## Y2CrFeIn (space group Pmmm), 1 + 1 superlattice
HSE06 results
computed band gap: 0.00 eV

## BaMgBiH (space group P4/nmm, No. 129)
DD-r2SCANH results
computed band gap: 1.44 eV

## Sc₃SiS₂ (space group Immm, No. 71)
revTPSS results
density of states within about 0.4 eV of the Fermi level: 0.320 states/eV per atom

## W₂IrPt (space group P2/m, No. 10), (4,4) superlattice
SevenNet-0 (machine-learned potential) results
energy of formation: -0.38 eV/atom

## Sn₂Ge₂SeSTe₂ (space group Pc, No. 7), (2,2) superlattice
PBEsol results
energy of formation: -0.26 eV/atom

## LaYN₂ (space group P4/nmm, No. 129), (2,2) superlattice
PBEsol results
volume: 16.3 Å³/atom

## Ta₄V₂FeRu (space group P4/mmm, No. 123), (2,2) superlattice
r2SCAN results
remark: doubtful
net moment: 0.00 μB/atom

## Hf2Zr2FeCoNi2 (space group Amm2), 1 + 1 superlattice
PBEsol results
volume: 15.7 Å³/atom

## yttrium disilicide (space group P6/mmm, No. 191)
PET-OMAD-S (machine-learned potential) results
energy of formation: -0.62 eV/atom

## CsAlAsH (space group P3m1, No. 156)
HISS results
volume: 24.5 Å³/atom

## Ti₆MoFe (space group Pm3̄, No. 200)
PBEsol results
computed band gap: 0.00 eV

## HfSnTe4 (space group P3m1), 1 + 1 superlattice
PBEsol results
energy of formation: -0.43 eV/atom

## K2BiSbS2Te2 (space group Pm), 1 + 1 superlattice
HSE06 results
remark: doubtful: it includes the strain energy of another functional's geometry
energy of formation: -0.66 eV/atom

## eta-AuSn4 (space group Ccce)
HSE06 results
density of states within about 0.4 eV of the Fermi level: 0.353 states/eV per atom

## epsilon-titanium monoxide
PBEsol results
volume: 10.1 Å³/atom
measured: TiO (Fm-3m): volume = 9.11 Å³/atom (diffraction)

## Cs₂Al₂BiAsH₂ (space group P3m1, No. 156), (1,1) superlattice
AM05 results
remark: doubtful: the gap is so narrow that the bands may be crossed or inverted
computed band gap: 0.03 eV

## HfNbSi₂C₄ (space group Pm, No. 6), (2,2) superlattice
PBEsol results
computed band gap: 0.00 eV

## CrTi₂HfC₄ (space group Cm, No. 8)
PBEsol results
energy of formation: -0.63 eV/atom

## CrMoB (space group P4/nbm, No. 125), (2,2) superlattice
PBEsol results
energy of formation: -0.36 eV/atom

## LaCuZn₂Ge (space group Imm2, No. 44)
r2SCAN results
volume: 18.7 Å³/atom

## Nb₅RuGe₂ (space group P4̄m2, No. 115)
PBEsol results
density of states within about 0.4 eV of the Fermi level: 0.532 states/eV per atom

## Pd2Pt2NiCu3 (space group P4mm), 1 + 1 superlattice
HSE06 results
computed band gap: 0.00 eV

## SrNiPdGaSi (space group Pma2, No. 28), (2,2) superlattice
PBEsol results
volume: 17.5 Å³/atom

## AgGaSeS (space group P4̄m2, No. 115), (2,2) superlattice
SevenNet-0+D3(BJ) (machine-learned potential) results
volume: 22.8 Å³/atom